First-principles data

According to BLYP, monoclinic Ga2S3 (space group Cc) has a volume of 25 Å³ per atom. In experiments on Ga2S3 (Cc), the volume is 21.34 Å³/atom (294 K, diffraction).

At the PET-OMATPES (a learned potential that was trained on r2SCAN), at its own relaxed structure and not DFT's level, Ni3Sn-type lanthanum trialuminide (space group P6_3/mmc) shows a volume of 22 Å³ per atom.

According to vdW-DF-cx, YNiGe3 (space group Cmmm) has a volume of 18 Å³ per atom.

At the HSE06 level, Li2PbGeS4 (space group I-42m) shows a volume of 21 Å³ per atom.

At the r2SCAN-L level, rocksalt strontium telluride (space group Fm-3m) shows a volume of 37 Å³ per atom.

At the r2SCANh level, tetragonal bismuthyl bromide (space group P4/nmm) shows a volume of 22 Å³ per atom. Experiment gives it a volume of 20.64 Å³/atom (diffraction).

At the MS2 level, FeB-type manganese monoboride (space group Pnma) shows a volume of 8 Å³ per atom. Measurements on MnB (Pnma) find a volume of 8.58 Å³/atom (diffraction).

At the vdW-DF-cx level, Na2In2GeSe6 (space group Cc) shows a volume of 29 Å³ per atom. When Na2In2GeSe6 (Cc) is measured, the volume is 28.33 Å³/atom (293 K, diffraction).

At the r2SCAN level, BiMn2O5 (space group Pbam) shows a volume of 12 Å³ per atom. As measured, it has a volume of 11.59 Å³/atom (diffraction).

At the revPBE+D3 level, ErBiW2O9 (space group Pnma) shows a volume of 14 Å³ per atom. In experiments on it, the volume is 13.79 Å³/atom (293 K, diffraction).

At the B3LYP level, cubic potassium tantalum oxide shows a volume of 13 Å³ per atom. Experimentally, it has a volume of 12.69 Å³/atom (298 K, diffraction).

According to PBEsol, Bi3O4Cl (space group C2/c) has a volume of 18 Å³ per atom. In experiments on it, the volume is 18.66 Å³/atom (293 K, diffraction).

According to r2SCAN, at 300 K with vibrations, B2 CoAl (space group Pm-3m) has a volume of 12 Å³ per atom.

At the rVV10 level, Tl2CeP2S7 (space group P2_1/c) shows a volume of 26 Å³ per atom. In experiments on Tl2CeP2S7 (P21/c), the volume is 25.06 Å³/atom (175 K, diffraction).

At the PBE+D3 level, OsTe2 (osmium ditelluride) (space group Pa-3) shows a volume of 22 Å³ per atom. Experiment gives OsTe2 (Pa-3) a volume of 21.81 Å³/atom (diffraction).

At the vdW-DF2 level, Ba2ZnV2O8 (space group P21/c) shows a volume of 16 Å³ per atom. Experiment gives Ba2ZnV2O8 (P21/c) a volume of 15.12 Å³/atom (diffraction).